First-principles data

compound & space group & system & functional & mean atomic volume [A^3/atom] & lab value \\
\hline
GaNaAs & C2/m, #12 & -3% (001) biaxial strain & WC & 22.7 & - \\
YMg$_3$ & Pm$\bar{3}$m, #221 & - & rev-vdW-DF2 & 25.0 & - \\
SrBa$_2$F$_6$ & Immm, #71 & - & r²SCAN+rVV10 & 18.3 & - \\
NiCrBaAs$_2$ & I$\bar{4}$m2, #119 & under 16 GPa & DFT (PBEsol) & 17.0 & - \\
HfGeO$_4$ & I4$_1$/a, #88 & +2.4% (001) biaxial strain & DFT (r2SCAN) & 10.6 & unstrained HfGeO4 (I41/a): volume 10.34 Å³/atom (diffraction) \\
CrAl3Ga & R-3m & - & DFT (PBEsol) & 17.8 & - \\
Ag3PO4 & P-3m1 & -0.5% uniaxial strain along [11-20] & DFT (r2SCAN) & 13.8 & unstrained Ag3PO4 (P-43n): volume 13.68 Å³/atom (diffraction) \\
MgZrN2 & R-3m & - & TM & 11.4 & - \\
Ga$_2$AgNaTe$_4$ & I$\bar{4}$, #82 & - & SOGGA & 31.3 & - \\
BiCa$_4$S$_2$Br & I4/mmm, #139 & - & DFT (r2SCAN) & 27.3 & - \\
Sn$_2$Zn$_2$As$_3$Sb & C2, #5 & -2.4% (001) biaxial strain & SG4 & 25.7 & - \\
Al$_2$Ga$_2$N$_3$As & P3m1, #156 & +1% (0001) biaxial strain & PET-MAD-S 1.6 (machine-learned potential) & 13.3 & - \\
Ga$_2$InAlS$_4$Se$_2$ & P1, #1 & under uniaxial strain of +0.8% in the [010] direction & hybrid DFT (HSE06) & 24.5 & - \\
ScCu4Au & F-43m & - & DFT (PBEsol) & 13.5 & - \\
AlZn$_3$Y$_2$ & Cm, #8 & - & DFT-LDA & 18.8 & - \\
Al$_2$NP & P3m1, #156 & under 5 GPa & DFT-LDA & 14.1 & - \\
Ga$_3$InTe$_2$Se$_2$ & R3m, #160 & -0.5% (0001) biaxial strain & PET-OMat-S+D3(BJ) (machine-learned potential) & 28.1 & - \\
AlCoNiTi & F$\bar{4}$3m, #216 & under 8 GPa & DFT (PBEsol) & 11.7 & - \\
NbLuSi & P4/nmm, #129 & - & PET-OMat-S (machine-learned potential) & 20.0 & - \\
LaZrSi & P4/nmm & - & mBEEF & 24.7 & - \\
Al$_4$HgIn$_3$Zn$_4$ & I4mm, #107 & - & PET-OMAD-S (machine-learned potential) & 18.8 & - \\
KBe4As3 & P4/mmm & - & DFT (PBEsol) & 17.0 & - \\
Pb$_2$Na$_2$S$_3$ & C2/m, #12 & under uniaxial strain of +1.5% in the [001] direction & DFT (r2SCAN) & 29.0 & - \\
HgCd$_2$Se$_3$ & Cmc2$_1$, #36 & - & DFT (r2SCAN) & 29.1 & - \\